Within PET-OMat-S (machine-learned potential), ordered Zr$_{0.5}$Ti$_{0.5}$N (#166) (biaxially strained by -1% in the (0001) plane) is found to have a total energy per atom referenced to zero strain of 2.749 meV atom⁻¹ and a mean in-plane stress σ$_{∥}$ (positive = tensile) of -4.064 GPa.
Within DFT-PBEsol, InGaP2 (P3m1) (+1.6% biaxial strain in the (0001) plane) (remark: without LO-TO splitting) is found to have a highest optical phonon frequency at Γ of 347 cm⁻¹. Experimentally, unstrained InGaP2 (alloy, F-43m) has a highest zone-centre phonon of 372 cm⁻¹ (infrared transmission).
Within HSE06@PBE, Al$_{2}$GaN$_{3}$ (#71) is found to have a calculated band gap E$_{g}$ of 3.99 eV. When Al2GaN3 (alloy, P63mc) is measured, the band gap is 4.87 eV (film, optical transmittance and reflectance).
HfAs (#225) was studied in DFT-PBE, where its second-order elastic constant C$_{44}$ equals 30.65 GPa, its ν$_{H}$ equals 0.297, its longitudinal sound velocity v$_{l}$ (polycrystalline) equals 4.416 km s⁻¹, its transverse acoustic velocity v$_{T}$ in polycrystalline form equals 2.373 km s⁻¹ and its Debye temperature derived from elastic moduli equals 291.2 K.
Within PET-OMat-S (machine-learned potential), ZnTa2O6 (P42/mnm) is found to have a K$_{0}$ of 182 GPa.
AlGaSc$_{2}$O$_{6}$ (#187) was studied in DFT (r2SCAN), where its direction-averaged hole mass m$_{h}$ (harmonic mean) equals 1.201 m0.
An isolated sheet of TiSSe (uniaxial ΔL/L$_{0}$ = -1.5% along the in-plane direction orthogonal to a shortest lattice vector) was studied in GFN1-xTB (tight binding) (remark: doubtful: the gap is so narrow that the bands may be crossed or inverted), where its calculated E$_{g}$^dir equals 0.021 eV.
Within DFT-PBE, HfSiGe2 (Pm) is found to have a near-Fermi-level density of states (DOS, window half-width ≈ 0.2 eV) of 0.587 states/eV per atom and an average electron speed at the Fermi level of 4.126 10⁵ m/s.
Sb (#221) (at 6 GPa) was studied in rSCAN, where its near-Fermi-level density of states (DOS, window half-width ≈ 0.2 eV) equals 0.431 states/eV per atom and its average electron speed at the Fermi level equals 16.61 10⁵ m/s.
W3MoGeSi7 (Cm) (+3.6% biaxial strain in the (001) plane) was studied in DFT (r2SCAN), where its calculated band gap E$_{g}$ equals 0.00 eV.
Within DFT (LDA), ZnMg$_{5}$S$_{5}$Se (#3) (remark: doubtful) is found to have an average electron effective mass of 0.21 m0.
TaWCrN3 (P3m1) was studied in DFT (LDA) (remark: doubtful: it includes the strain energy of another functional's geometry), where its ΔH$_{f}$ equals -0.88 eV per atom.
Within revPBE, cubic TaKO$_{3}$ (biaxially strained by +0.8% in the (111) plane) (remark: doubtful: the result may have an error that comes from the set-up or the analysis) is found to have an average electron effective mass of 0.42 m0. When TaKO3 (Pm-3m) is measured, the electron mass is 0.5 m_e (density-of-states, degenerate n-type, Schottky barrier tunnelling).
TiZrHfN$_{3}$ (#187) (biaxially strained by -0.5% in the (0001) plane) was studied in DFT-PBE, where its strain component in the direction normal to (0001) equals 0.199 %.
Within DFT-PBEsol, GaAl7N8 (Pm) is found to have a mean atomic volume of 10.6 Å3/atom.
BiLi$_{5}$O (#216) (at 2 GPa) was studied in r²SCAN+D4, where its mean atomic volume equals 16.2 Å3/atom.